Simulation summary

We ran PET-OMat-S+D3(BJ) (machine-learned potential) on AlSb (F-43m) and found that its V/N is 29.1 Å³/atom. Measurements on it find a volume of 28.86 Å³/atom (diffraction).
When GeSi4C4Sn (P3m1) ((10-10)-plane biaxial strain: -1%) is calculated with r²SCAN, the V/N is 13.0 Å³/atom.
When an isolated sheet of Sc2Sn2S5 is calculated with HSE, the electron affinity χ is 5.26 eV.
We ran PET-OMat-S (machine-learned potential) on Hg2AuBi (F-43m) (at 6 GPa) and found that its V/N is 22.5 Å³/atom.
When Pb2GeGa5 (P3m1) is calculated with BLYP, the DOS within ~0.2 eV of EF is 0.425 states/eV per atom.
We ran PET-OMat-S (machine-learned potential) on Na4Mg2SeS3 (Fmm2) (ε_[010] = +4.5%, uniaxial) and found that its energy difference ΔE with respect to the unstrained lattice is 6.216 meV atom⁻¹ and its applied uniaxial stress (σ > 0 for tension) is 1.728 GPa.
We ran LDA on Cr3SnO8 (C2/m) ((001)-plane biaxial strain: +2.25%) and found that its magnetic moment is 0.50 μB/atom.
We ran GGA-PBE on ZrTi7N4 (Amm2) (ε_[001] = -3%, uniaxial) and found that its a-axis lattice constant is 6.189 angstrom, its cell parameter along the b axis is 7.051 angstrom, its cell length c is 6.965 angstrom, its mass per unit volume is 5.270 g/cm^3, its mean nearest-neighbour distance is 2.059 angstrom and its minimum first-shell distance around Ti is 1.988 angstrom.
When CsNbWO6 (Imma) ((100)-plane biaxial strain: +4.5%) is calculated with PET-OMat-S (machine-learned potential), the energy difference ΔE with respect to the unstrained lattice is 49.88 meV atom⁻¹ and the average in-plane stress (tensile positive) is 10.30 GPa.
When Ni5Ge3 (C2/c) (at 15 GPa) is calculated with PET-OMAD-S (machine-learned potential), the V/N is 11.1 Å³/atom.
We ran GGA-PBEsol on TbCuIn (P-62m) (-2.25% biaxial strain in the (0001) plane) and found that its ε⊥ (normal to the (0001) plane) is 3.339 %.
When Cr2Si (P-3m1) is calculated with r²SCAN (remark: doubtful), the magnetic moment is 0.67 μB/atom.
We ran GGA-PBEsol on ScBiO2Te (I4mm) ((110)-plane biaxial strain: -2%) and found that its calculated Eg (direct) is 1.631 eV.
We ran PET-OMat-S (machine-learned potential) on CrNbN2 (Fd-3m) and found that its aggregate shear-wave velocity VS is 3.893 km s⁻¹ and its Debye temperature derived from elastic moduli is 606.2 K.
When NaScBi2Sb2 (Amm2) is calculated with vdW-DF-cx (remark: doubtful: it includes the strain energy of another functional's geometry), the formation energy from the elements is -0.34 eV per atom.
When V3BiSb (R-3m) ((0001)-plane biaxial strain: -0.5%) is calculated with r²SCAN, the a-axis lattice constant is 5.587 angstrom, the cell length c is 20.13 angstrom, the mass per unit volume is 8.853 g/cm^3, the mean nearest-neighbour distance is 2.676 angstrom, the minimum first-shell distance around Sb is 2.754 angstrom and the first-shell Sb bond distance (max.) is 2.786 angstrom.
When VGeSi (F222) is calculated with PET-OMat-S (machine-learned potential), the formation energy from the elements is -0.28 eV per atom.
We ran SevenNet-l3i5 (machine-learned potential) on Ni3Zn3GaSb (Amm2) (under 12 GPa pressure) and found that its V/N is 13.0 Å³/atom.
We ran PET-MAD-S 1.6 (machine-learned potential) on Hf4TaN5 (I4/mmm) and found that its incompressibility is 239 GPa.
When PdCo2RuGe2 (P-6m2) is calculated with GGA-PBE (remark: doubtful), the DOS within ~0.2 eV of EF is 1.323 states/eV per atom.
When ZrVSiGe (Pmm2) ((001)-plane biaxial strain: -2.4%) is calculated with GGA-PBEsol, the DOS within ~0.2 eV of EF is 0.897 states/eV per atom, the energy difference ΔE with respect to the unstrained lattice is 13.68 meV atom⁻¹ and the average in-plane stress (tensile positive) is -5.788 GPa.
We ran PBE+D3(BJ) on Sn2BrI3 (P3m1) and found that its mh* (harmonic average over directions) is 1.105 mₑ, its Voigt–Reuss–Hill shear modulus is 7.01 GPa, its Young's modulus E in the Hill approximation is 18.05 GPa, its C11 is 27.25 GPa and its C12 is 10.68 GPa.
We ran rev-vdW-DF2 on KGaCl2Br2 (C2/m) and found that its mass per unit volume is 3.470 g/cm^3, its mean nearest-neighbour distance is 2.585 angstrom, its a-axis lattice constant is 11.59 angstrom, its cell parameter along the b axis is 3.774 angstrom, its cell length c is 7.955 angstrom and its lattice parameter β (conventional cell) is 110.9 degrees.
We ran LDA on HfZr3S8 (C222) (remark: without LO-TO splitting) and found that its highest-frequency Γ mode without LO–TO splitting is 413 1/cm.
We ran r²SCAN on In3GaS6 (R3) (-1.5% biaxial strain in the (0001) plane) and found that its ε⊥ (normal to the (0001) plane) is 1.201 %.
When Ga2NAs (P3m1) is calculated with GGA-PBEsol, the V/N is 16.6 Å³/atom.
We ran PW91 on roaldite (Fe4N) (opposite spins on successive (111) layers) and found that its magnetic moment is 0.00 μB/atom. In experiments on Fe4N (Pm-3m), the saturation moment per atom is 1.8 μB (approximate, magnetometer).
We ran MACE-MPA-0 (machine-learned potential) on NiCrO4 (Cmcm) ((001)-plane biaxial strain: +1.6%) and found that its energy difference ΔE with respect to the unstrained lattice is 3.086 meV atom⁻¹ and its average in-plane stress (tensile positive) is 2.511 GPa.
We ran WC on Al3P2As (P3m1) and found that its mh* (harmonic average over directions) is 0.307 mₑ.
When Sc3AlN4 (I4/mmm) is calculated with GGA-PBE, the incompressibility is 205 GPa.
When YSc2InN4 (P4mm) (under 5 GPa pressure) is calculated with revPBE, the mh* (harmonic average over directions) is 0.396 mₑ.
We ran MACE-MPA-0 (machine-learned potential) on Sc5Al3N8 (P2/m) and found that its formation energy from the elements is -1.63 eV per atom.